Calculated properties

At the GFN1-xTB (tight binding) level, rock-salt TiN (ε_biax = +2% in the (110) plane) shows a ΔE vs. the undeformed cell of 9.246 meV atom⁻¹ and an average in-plane stress (σ_xx + σ_yy)/2 (tensile > 0) of 7.515 GPa.

According to PET-MAD-S 1.6 (machine-learned potential), Mg6CdZnO8 (P4/mmm) (-0.75% biaxial strain in the (001) plane) has a ΔE vs. the undeformed cell of 1.128 meV atom⁻¹ and an average in-plane stress (σ_xx + σ_yy)/2 (tensile > 0) of -2.467 GPa.

At the PET-OMAD-S (machine-learned potential) level, Sr2HfTiO6 (P4/mmm, #123) (pressure: 6 GPa) shows a volume of 12.4 Å^3/atom.

According to vdW-DF-cx, Ba2CdTeS6 (I4/m, #87) (pressure: 1.5 GPa) has a theoretical bandgap energy of 0.00 eV.

According to PBE+D3(BJ), ordered GaSe0.5S0.5 (P63mc, #186) (-1% [1-100] uniaxial strain) has a cell parameter a of 3.654 Å, a cell length c of 15.72 Å, a ρ of 4.548 g/cm^3, a nearest-neighbor distance averaged over all atoms of 2.401 Å, a smallest first-neighbour distance of gallium of 2.360 Å and a longest center-to-vertex distance in the Ga coordination polyhedron of 2.447 Å.

According to LDA, Ge3Si3N8 (C2) (-2% uniaxial strain along [001]) has a theoretical bandgap energy of 2.96 eV.

At the PBE level, TiO2 (P3221, #154) shows a cell parameter a of 5.756 Å, a cell length c of 6.324 Å, a ρ of 2.192 g/cm^3 and a nearest-neighbor distance averaged over all atoms of 1.822 Å. In experiments on TiO2 (rutile, P42/mnm), the density is 4.26 g/cm³ (298 K).

At the MACE-MPA-0 (machine-learned potential) level, LaNbO4 (I41/a) (-1.5% biaxial strain in the (001) plane) shows a volume of 14.3 Å^3/atom. In the lab, unstrained LaNbO4 (C2/c) shows a volume of 13.85 Å³/atom (diffraction).

According to Stillinger-Weber (force field), wurtzite CdTe (P63mc) has a volume of 34.0 Å^3/atom. Experimentally, CdTe (F-43m) has a volume of 34.01 Å³/atom (diffraction).

According to LAK, Sr3HfTi2O9 (P4/mmm, #123) (ε_biax = +1% in the (100) plane) has a theoretical bandgap energy of 2.34 eV.

According to r2SCAN, CaCo2Ge2 (I4/mmm, #139) (using the CaPd2Ge2 cell parameters) has a density of electronic states g(E) within roughly 0.2 eV on either side of the Fermi level of 0.651 states/eV per atom, a near-E_F spin polarization of -19.97 % and a largest on-site spin moment of 0.901 Bohr magnetons.

According to PBE, 2H-Si0.5Ge0.5 has a Voigt–Reuss–Hill shear modulus of 55.75 GPa, a Hill-averaged Young's modulus of 133.7 GPa, a C11 of 157.6 GPa, a C12 of 39.04 GPa and a C13 of 23.25 GPa.